DFT results

In experiments on unstrained SiC (R3m), the volume is 10.33 Å³/atom (diffraction). We ran r²SCAN on 21H-SiC [P3m1] (-1% biaxial strain in the (0001) plane) and found that its atomic volume is 10.1 Å3/atom.